AFQMC on cohesion (against r²SCAN) predicts that NaBaBO3 (space group C2/m) has a change in cohesive energy on going from DFT to auxiliary-field QMC of -0.07 eV per atom.
DFT (r2SCAN) predicts that Cu2MgTiO4 (space group Pnnm) (no spin) has a volume of 11 Å3/atom.
r²SCAN+rVV10 gives Ba5SiO4Cl6 (space group C2/c) an incompressibility of 40 GPa.
DFT (r2SCAN) predicts that Zr2TiO3 (space group P-62m) has a density ρ of 6.33 g/cm³, a decomposition energy ΔEd (compound minus competing phases) of 48 meV atom⁻¹, a cohesive energy (E_coh) of 6.93 eV per atom and a density of states at the Fermi level of 0.04 per eV per atom.
r²SCAN+rVV10 predicts that rhombohedral YOF (space group R-3m) has a calculated min. direct gap of 5.46 eV. In the lab, it shows a band gap of 7.2 eV (powder).
hybrid DFT (HSE06) predicts that Cs3AuC4 (space group I4/mmm) has a calculated min. direct gap of 3.23 eV, a density ρ of 3.78 g/cm³ and a decomposition energy ΔEd (compound minus competing phases) of 367 meV atom⁻¹.
DFT (r2SCAN) gives ZrSi2-type HfGe2 a density ρ of 10.08 g/cm³, a decomposition energy ΔEd (compound minus competing phases) of -20 meV atom⁻¹, a cohesive energy (E_coh) of 5.19 eV per atom and a density of states at the Fermi level of 0.27 per eV per atom.
DFT (r2SCAN) predicts that As8P8Te4 (space group P-1) has a first-step O2 uptake by mass of 23.6 %.
r²SCAN+rVV10 predicts that AgCu2TaSe4 (space group P-42m) has a volume of 24 Å3/atom.
rev-vdW-DF2 predicts that GaAsTe (space group Pmc21) has a density ρ of 5.11 g/cm³ and a decomposition energy ΔEd (compound minus competing phases) of 35 meV atom⁻¹.
DFT (r2SCAN) gives Ba2Mn2SnAs4 (space group Ibam) a highest magnetic moment on any atom of 3.97 μ_B, a magnetization of 0.00 T and an energy advantage of parallel spin alignment over the best alternative arrangement of -275 meV per magnetic atom.
r²SCAN with independent particles and G0W0's gap gives TiP2S6 (space group Fdd2) (gap: G0W0, wavelength: 589, thickness: 500) a polarization anisotropy of the absorption onset of 0.00 eV, an α(589 nm) of 0.00 per μm, a theoretical maximum solar cell efficiency for a film 500 nm thick of 9.9 % and an independent-particle electronic dielectric constant of 5.57.
r²SCAN+U predicts that CaFe2O4 (space group Cmc21) has a total magnetic moment per atom of 0.0 μB per atom.
DFT (r2SCAN) gives GdRuPH (space group P4/nmm) a ΔEf of -1.0 eV per atom.
DFT (r2SCAN) gives double perovskite Sr2GdNbO6 (remark: the magnetic order is undecided) a highest magnetic moment on any atom of 6.84 μ_B, a magnetization of 0.57 T and an energy advantage of parallel spin alignment over the best alternative arrangement of 0.0 meV per magnetic atom.
r²SCAN+U+rVV10 gives Rb2FeCl4 (space group I4/mmm) a ΔEf of -1.8 eV per atom.
hybrid DFT (HSE06) gives CaMgMnBi2 (space group P-3m1) a calculated band gap of 1.0 eV.
DFT (r2SCAN) gives Rb2Mn3O4 (space group C2/c) a ΔEf of -1.7 eV per atom.
r²SCAN, by a search for non-collinear orders gives Sr2MnSiF2 (space group P63/mmc) a M_tot (noncollinear) of 0.00 μB per formula unit.
hybrid DFT (HSE06) predicts that Cu3NbSe4 (space group I-42m) has a ΔEf of -0.5 eV per atom.
DFT (r2SCAN) predicts that Li2ZrV2O5 (space group C2/m) has a density ρ of 4.96 g/cm³, a decomposition energy ΔEd (compound minus competing phases) of 23 meV atom⁻¹ and a cohesive energy (E_coh) of 5.94 eV per atom.
r²SCAN+U predicts that KMnO2 (space group Pmc21) has a volume of 14 Å3/atom.
DFT (PBE) gives V5Ga2Ge (space group I4/mcm) (spin-paired calculation) a volume of 14 Å3/atom.
DFT (r2SCAN) predicts that CsAuO2 (space group I41/amd) has a density ρ of 5.61 g/cm³, a decomposition energy ΔEd (compound minus competing phases) of 41 meV atom⁻¹ and a cohesive energy (E_coh) of 3.30 eV per atom.
DFT (PBE) predicts that CsK3Se (space group P63/mmc) has a density ρ of 1.54 g/cm³, a cohesive energy (E_coh) of 1.73 eV per atom and a density of states at the Fermi level of 0.44 per eV per atom.
DFT (r2SCAN) gives BaIn2P2 (space group P63/mmc) a ΔEf of -0.8 eV per atom.
DFT (r2SCAN) gives La2(CN2)3 (space group C2/m) a ΔEf of -0.9 eV per atom. In experiments on La2(CN2)3 (phase not stated), the formation enthalpy is -229 kcal/mol (298 K).
DFT (PBE) gives Cs2CeI6 (space group P4/mnc) (spin-paired calculation) a volume of 51 Å3/atom.
DFT (r2SCAN) gives Cr8As3P (space group P4mm) a ΔEf of -0.2 eV per atom.
DFT (r2SCAN) gives Zr2RhCd (space group Fm-3m) a density ρ of 8.46 g/cm³, a cohesive energy (E_coh) of 4.78 eV per atom and a density of states at the Fermi level of 1.01 per eV per atom.
DFT (r2SCAN) predicts that Eu3SbN (space group Pm-3m) has a highest magnetic moment on any atom of 6.66 μ_B, a magnetization of 1.94 T, a Fermi-level spin polarization magnitude of 95 % and an energy advantage of parallel spin alignment over the best alternative arrangement of 47 meV per magnetic atom.
DFT (PBE) gives CaTa2O6 (space group Pmc21) (compare: structure) a volume per atom (PBE) of 13.27 Å3/atom and an energy of formation calculated with the PBE functional of -2.993 eV per atom. In the lab, CaTa2O6 (Pnma) shows a volume of 12.41 Å³/atom (diffraction).